We ran r²SCAN on quaternary Heusler GaCoFeCr (remark: doubtful) and found that its a is 5.773 Å. Experimentally, it has a = 5.79 Å (polycrystal, 295 K, X-ray diffraction).
When the B_N defect in tetragonal BiRhBa₂N (space group P4/mmm) (site fraction 1/6) is calculated with r²SCAN, the a is 6.120 Å, the lattice parameter c is 3.800 Å, the avg. dopant–NN distance (2 neighbors) is 1.962 Å and the relative variation of the volume per atom is 1.080 %.
When tetragonal Ni₂YbSi₂ (space group I4/mmm) is calculated with r²SCAN, the a is 3.916 Å and the lattice parameter c is 9.559 Å.
We ran r²SCAN on the Ga_Zn defect in monoclinic Zn₂Ag₂TeO₆ (space group C2/m) (site fraction 1/8) and found that its a is 5.323 Å, its b lattice parameter is 9.184 Å, its lattice parameter c is 6.447 Å, its avg. dopant–NN distance (6 neighbors) is 2.013 Å and its relative variation of the volume per atom is 1.163 %.
We ran GGA-PBEsol on triclinic Ni₃Cu₂Co₂ (space group P1̄) and found that its a is 3.482 Å, its b lattice parameter is 4.265 Å, its lattice parameter c is 5.551 Å, its mass density is 9.387 g/cm³, its mean nearest-neighbour distance is 2.433 Å and its mean bond length at the Cu site for 12-fold coordination is 2.472 Å.
We ran r²SCAN on MgCd2S3 (space group Immm) and found that its a is 3.802 Å, its b lattice parameter is 5.381 Å and its lattice parameter c is 11.43 Å.
We ran r²SCAN on trigonal GaCo₃Ti₂ (space group P3̄m1) and found that its a is 4.135 Å, its lattice parameter c is 10.20 Å, its mass density is 7.529 g/cm³, its mean nearest-neighbour distance is 2.496 Å and its smallest interatomic separation is 2.461 Å.
When Au substituting for Zn in CsMg2Zn2As3 (space group Pmmm) (1 in 8) is calculated with r²SCAN, the a is 4.224 Å, the b lattice parameter is 4.358 Å, the lattice parameter c is 10.96 Å, the avg. dopant–NN distance (8 neighbors) is 2.990 Å and the relative variation of the volume per atom is 0.659 %.
When rhombohedral TlCsO₂ (space group R3̄m) is calculated with r²SCAN, the a is 3.559 Å and the lattice parameter c is 20.14 Å. Experiment gives it a = 3.39, c = 20.8 Å (α-NaFeO2 type).
We ran r²SCAN+D3(BJ) on the Cl_S defect (site 3 of 3) in orthorhombic ordered W₀.₅Mo₀.₅S₁.₅Se₀.₅ (space group Pmc2₁) (site fraction 1/12) and found that its a is 3.213 Å, its b lattice parameter is 5.536 Å, its lattice parameter c is 12.60 Å, its avg. dopant–NN distance (3 neighbors) is 2.530 Å and its relative variation of the volume per atom is 0.457 %.
When orthorhombic Ni₂RhNb (space group Pmmn) is calculated with r²SCAN, the a is 4.244 Å, the b lattice parameter is 5.261 Å, the lattice parameter c is 4.618 Å, the mass density is 10.09 g/cm³, the mean nearest-neighbour distance is 2.585 Å and the smallest interatomic separation is 2.570 Å.
We ran r²SCAN on KSnBr3 (space group Cmcm) and found that its a is 4.348 Å, its b lattice parameter is 14.23 Å and its lattice parameter c is 10.99 Å.
When monoclinic ZnCdMgS₃ (space group Cm) is calculated with r²SCAN, the a is 13.23 Å, the b lattice parameter is 3.973 Å and the lattice parameter c is 5.657 Å.
When monoclinic ordered W₀.₈Mo₀.₂S₁.₄Se₀.₆ (space group Cm) is calculated with r²SCAN+D3(BJ), the a is 27.29 Å, the b lattice parameter is 3.209 Å, the lattice parameter c is 6.596 Å, the mass density is 7.596 g/cm³, the mean nearest-neighbour distance is 2.425 Å and the conventional-cell β is 101.9 °.
We ran r²SCAN+D3(BJ) on the S_Te defect in tetragonal Hf₃Te₂ (space group I4/mmm) (dopant: S, 25%) and found that its a is 3.613 Å, its lattice parameter c is 18.14 Å, its avg. dopant–NN distance (5 neighbors) is 2.664 Å and its relative variation of the volume per atom is -4.052 %.
When the Cd_Cu defect in hexagonal CuKTe (space group P6₃/mmc) (site fraction 1/8) is calculated with r²SCAN, the a is 4.504 Å, the lattice parameter c is 10.14 Å, the avg. dopant–NN distance (3 neighbors) is 2.785 Å and the relative variation of the volume per atom is 3.722 %.